| Compound | Symmetry | Case | Method | Remark | Result | measured |
|---|---|---|---|---|---|---|
| monoclinic Y2TaNbO8 | C2 | +2.4% uniaxial strain along [100] | DFT (PBEsol) | - | longest Nb bond length in the first coordination shell 1.920 Å; average transverse strain -0.809 % | - |
| hexagonal WRuP2Cl2 | P-6m2 | - | DFT-LDA | - | electronic DOS in a window of about ±0.2 eV centered on the Fermi energy 0.465 states/eV per atom | - |
| monoclinic Rb2WO4 | C2/m | +1.5% biaxial strain in the (001) plane | DFT (PBEsol) | - | theoretical smallest valence-to-conduction band gap at the same k-point 4.676 eV | - |
| NiAs-type TiTe | - | - | DFT (PBEsol) | - | electronic DOS in a window of about ±0.2 eV centered on the Fermi energy 0.641 states/eV per atom | - |
| monoclinic CdSnSi2O6 | C2/c | - | TPSS | doubtful: it includes the strain energy of another functional's geometry | heat of formation -2.2 eV atom⁻¹ | - |
| PtRu2GaAl2 | Cmmm | on the lattice of PtNi2GaAl2 | r2SCAN meta-GGA | - | density of states at the Fermi energy 0.196 states/eV per atom | - |
| orthorhombic Co4NiSi10 | Immm | at 4 GPa | DFT (PBEsol) | - | electronic DOS in a window of about ±0.4 eV centered on the Fermi energy 0.283 states/eV per atom | - |
| monoclinic Rb2AgPO4 | P21/m | - | DFT (PBEsol) | - | mass density 4.749 g/cm³; average nearest-neighbor distance ⟨d_NN⟩ 1.966 Å; a 5.753 Å; cell parameter along the b axis 5.801 Å; c 7.838 Å; β angle of the conventional unit cell 92.10 ° | - |
| Cd8SSe7 | Pm | - | HSE06@PBE | - | theoretical smallest valence-to-conduction band gap at the same k-point 1.568 eV | - |
| rhombohedral ordered Zr0.5Ti0.5N | R-3m | - | SCAN | - | theoretical bandgap energy 0.0 eV | - |
| alpha-AgGaO2 | R-3m | - | vdW-DF-cx | - | mean atomic volume 12 Å3/atom | AgGaO2 (Pna21): volume 13.59 Å³/atom (293 K, diffraction) |
| Ta2NbC3 | Immm | -2.4% uniaxial strain along [100] | DFT (PBEsol) | - | mean atomic volume 11 Å3/atom | - |
| rhombohedral ordered Sn2.5Ge0.5C2 | R3m | - | DFT-LDA | - | mass density 6.743 g/cm³; average nearest-neighbor distance ⟨d_NN⟩ 2.227 Å; a 3.531 Å; c 48.86 Å; first-shell ⟨d⟩ at the Sn site 2.169 Å | - |
| beta-Mo2N | - | +2.4% biaxial strain in the (001) plane | DFT (PBEsol) | - | lattice strain Δd/d_0 of the (001) planes -2.450 % | - |
| cubic CaTiO3 | Pm-3m | - | r2SCAN meta-GGA | - | modulus of rigidity (Hill average) 116.2 GPa; modulus of elasticity (Hill average) 290.8 GPa; elastic stiffness coefficient c11 376.0 GPa; elastic stiffness coefficient c12 104.5 GPa; elastic stiffness coefficient c44 104.7 GPa | CaTiO3 (perovskite, Pnma): shear modulus 104 GPa (isotropic aggregate value) |
| orthorhombic Ti2TaVS8 | Cmm2 | - | DFT (PBEsol) | - | magnetic moment per atom 0.1 μ_B/atom | - |